Computed values

Ru, uniaxially strained by -1% along [11̄00] by HSE06 hybrid DFT → atomic volume 13.1 A^3/atom; vs expt.: unstrained Ru (P63/mmc): volume 13.57 Å³/atom (diffraction)
In₄GeSb₂Se [I4̄2m, No. 121] by CAM-B3LYP → atomic volume 32.2 A^3/atom